| Compound | Symmetry | System | Method | Remark | Result | measured |
|---|---|---|---|---|---|---|
| wurtzite MgS | #186 | wurtzite input cell | TPSS | doubtful: it includes the strain energy of another functional's geometry | energy relative to the rock-salt phase 66.99 meV per atom | - |
| alpha-TiO | C2/m | - | DFT-PBEsol | - | V/N 10.5 Å3/atom | volume = 10.80 Å³/atom (diffraction) |
| Ag3Au5 | I4/mmm | -1% biaxial strain in the (110) plane | SevenNet-l3i5 (machine-learned potential) | - | elastic strain energy 0.749 meV per atom; average of the two in-plane principal stresses (tension taken as positive) -0.704 GPa | - |
| B₄Fe₇Mn | #35 | (001) in-plane biaxial strain of +2.4% | DFT-PBEsol | - | out-of-plane strain normal to (001) -1.363 % | - |
| HfZr2Ti2N5 | R3m | +1.5% biaxial strain in the (0001) plane | MACE-MPA-0 (machine-learned potential) | - | elastic strain energy 6.832 meV per atom; average of the two in-plane principal stresses (tension taken as positive) 6.508 GPa | - |
| Ca₃CoNiO₆ | #167 | - | PBE+U | - | enthalpy of formation -2.39 eV/atom | - |
| GaInO₃ | #148 | uniaxial [11-20] strain of -4.5%, laterally clamped | DFT-PBE | - | computed smallest direct gap 1.842 eV | unstrained GaInO3 (β-Ga2O3 type, C2/m): band gap = 3.3 eV (approximate) |
| CaAuAs | P63/mmc | -1% biaxial strain in the (10-10) plane | vdW-DF-cx | - | elastic strain energy 1.483 meV per atom; average of the two in-plane principal stresses (tension taken as positive) -1.106 GPa | - |
| PbFCl-type OSZr | - | (001) in-plane biaxial strain of +2% | DFT (LDA) | without LO-TO splitting | maximum zone-center phonon frequency (no LO-TO splitting) 553 cm-1 | - |
| cubic perovskite Cl₃KPb | - | - | HSE06@PBE | - | computed band-gap energy 2.76 eV | - |
| MgO₂Zn | #156 | - | DFT-PBE | - | V/N 12.3 Å3/atom | - |
| CSi | #45 | - | DFT-PBEsol | - | V/N 9.9 Å3/atom | CSi (27-layer polytype, R3m): volume = 10.34 Å³/atom (diffraction) |
| MgSc | #221 | lattice parameters set to MgAg values | DFT-PBEsol | - | average nearest-neighbor distance 2.843 angstrom; ⟨dNN⟩ (Sc site, 8-fold coordination) 2.843 angstrom | - |
| C₃O₈Pb | #71 | - | DFT-PBE | doubtful | electronic density of states near the Fermi level (within about 0.4 eV) 0.317 states/eV per atom | - |
| Ga2AlP3 | P3m1 | +1% biaxial strain in the (11-20) plane, other dimensions held | PBE0@PBE | - | computed smallest direct gap 3.133 eV | - |
| MgGeN2 | P3m1 | - | DFT-r2SCAN | - | enthalpy of formation -0.50 eV/atom | - |